Calculated properties

Calculations on Sc₂O₃ (Fdd2) with DFT-PBEsol yield a mean atomic volume of 11.0 Å3/atom. Experiment gives Sc2O3 (Ia-3) a volume of 11.89 Å³/atom (296 K, diffraction).